Computed values

WVSe3Te, sheet, on the lattice of WMoSe3Te by DFT-PBE -> density of states within about 0.2 eV of the Fermi level 0.449 states/eV per atom, spin polarisation near the Fermi level -23.23 %, largest spin moment on one atom 0.679 μB
W<sub>2</sub>IrNi in Pmm2, using the W<sub>2</sub>IrPt cell parameters by DFT-PBE -> mean distance to the nearest neighbour 2.746 Å, mean distance from the Ni site to its 12 nearest neighbours 2.781 Å
MgCdSe<sub>2</sub> in P3m1 by vdW-DF-C09 -> theoretical band gap 1.42 eV
InGa<sub>3</sub>O<sub>6</sub> in Cm, biaxially strained by -1% in the (010) plane by DFT-PBE (remark: doubtful) -> hole mass (harmonic mean over directions) 1.379 m_e
Pb<sub>3</sub>ZnSe<sub>4</sub> in P3m1 by WC -> hole mass (harmonic mean over directions) 0.524 m_e
W<sub>4</sub>Ag<sub>3</sub> in Fmm2 by EAM (force field) -> volume 16.8 Å³ per atom
lead zirconate titanate 50/50 in R3m by DFT-PBE (remark: doubtful) -> shortest distance from Pb to another atom 2.472 Å
tungsten mononitride in P6<sub>3</sub>mc by DFT-PBE -> density of states within about 0.2 eV of the Fermi level 0.669 states/eV per atom, mean Fermi velocity 4.011 10⁵ m/s
Nb2C in P-3m1, +2.4% biaxial strain in the (0001) plane, other dimensions held by DFT-PBEsol -> mean distance to the nearest neighbour 2.207 Å, shortest distance from Nb to its first shell of neighbours 2.207 Å, longest distance from Nb to its first shell of neighbours 2.207 Å
Ge2Si in P3m1, -1.5% uniaxial strain along [11-20] by DFT-PBEsol -> mean transverse strain 0.309 %
NaLi2Bi3S6 in C2/m, +1.5% biaxial strain in the (010) plane by PBE+D4 -> volume 22.4 Å³ per atom
HfWTi<sub>2</sub>O<sub>8</sub> in Pm, -3% strain applied along the [100] axis by DFT-PBEsol -> density of states within about 0.4 eV of the Fermi level 0.478 states/eV per atom, energy relative to the unstrained cell 4.082 meV/atom, uniaxial stress, positive in tension -3.603 GPa
VWCN in R3m, -2% strain applied along the [0001] axis by PW91 -> density of states within about 0.2 eV of the Fermi level 0.485 states/eV per atom, mean Fermi velocity 4.192 10⁵ m/s, energy relative to the unstrained cell 4.182 meV/atom, uniaxial stress, positive in tension -6.770 GPa
Heusler LiNi<sub>2</sub>Sn, using the MnNi<sub>2</sub>Sn cell parameters by DFT-PBE -> density of states within about 0.2 eV of the Fermi level 0.656 states/eV per atom, mean Fermi velocity 5.121 10⁵ m/s, shear modulus (Hill average) 26.42 GPa, Young's modulus (Hill average) 72.73 GPa, elastic constant C11 104.8 GPa, elastic constant C12 95.05 GPa
cubic strontium tin oxide in Pm-3m, P = 5 GPa by B3LYP -> theoretical band gap 3.43 eV [measured: SrSnO3 (Pnma): optical gap 3.88 eV (298 K, direct allowed transition, undoped, UV-visible absorption)]
Bi<sub>2</sub>MoO<sub>6</sub> in Cmce, P = 8 GPa by DFT-PBEsol -> longest distance from Mo to its first shell of neighbours 1.904 Å, change in volume -6.587 %
InAlN<sub>2</sub> in P3m1 by PBE0@PBE -> theoretical band gap 2.39 eV [measured: Al0.5In0.5N (alloy, wurtzite, P63mc): optical gap 2.56 eV (film, sputtered on sapphire, degenerate n-type 10^20-10^21 cm-3, Burstein-Moss shifted)]
zinc selenogallate in Ama2, under biaxial strain of +1% in the (001) plane, other dimensions fixed by HSE06@PBE -> theoretical smallest direct gap 1.671 eV [measured: unstrained ZnGa2Se4 (defective stannite, I-42m): band gap 2.44 eV (single crystal, 0 K, temperature-dependent optical absorption)]
SbBiO<sub>4</sub> in Cmcm by DFT (LDA) -> mean electron mass 0.88 electron masses
MgCdZnO<sub>3</sub> in Cm, biaxially strained by +0.5% in the (001) plane by DFT (LDA) -> theoretical smallest direct gap 0.664 eV
Ge<sub>3</sub>Si<sub>3</sub>N<sub>8</sub> in Pm, +0.5% strain applied along the [100] axis by DFT-PBE -> lattice constant a 7.912 Å, lattice constant b 3.015 Å, lattice constant c 7.898 Å, density 4.218 g/cm³, mean distance to the nearest neighbour 1.781 Å, shortest distance from Si to its first shell of neighbours 1.743 Å
Ge in P63/mmc by PBE+SOC -> density of states within about 0.2 eV of the Fermi level 0.456 states/eV per atom
InGaAl2O6 in R3 by DFT-PBEsol -> mean electron mass 0.29 electron masses
Tl<sub>3</sub>VSe<sub>4</sub> in I-43m, biaxially strained by -3% in the (001) plane by DFT-PBEsol -> volume 26.9 Å³ per atom
Ag<sub>2</sub>As<sub>2</sub>S<sub>3</sub>Te<sub>3</sub> in Cm by DFT-PBEsol -> density of states within about 0.2 eV of the Fermi level 0.354 states/eV per atom
gallium(III) nitride by DFT-PBE -> volume 11.9 Å³ per atom [measured: volume 11.52 Å³/atom (diffraction)]
CuTa in Pm-3m by PET-OMat-S (machine-learned potential) (remark: without LO-TO splitting) -> top optical phonon 155 cm⁻¹
β-tetrabromosilane, +1.5% [001] uniaxial strain, lateral dimensions fixed by r2SCAN+D3(BJ) -> theoretical smallest direct gap 4.754 eV
Cd<sub>4</sub>As<sub>2</sub>Se in P-6m2 by MACE-MPA-0 (machine-learned potential) -> lowest optical phonon at the zone centre (negative if imaginary) -34.61 cm⁻¹
Pb<sub>3</sub>HfTi<sub>2</sub>O<sub>9</sub> in Pmm2 by DFT (LDA) -> volume 12.7 Å³ per atom
NaLaTi2O6 in P4/mmm by DFT (LDA) (remark: doubtful: it includes the strain energy of another functional's geometry) -> energy of formation -3.38 eV per atom
magnesium metal in I4/mmm by DFT (LDA) (remark: doubtful) -> mean Fermi velocity 10.51 10⁵ m/s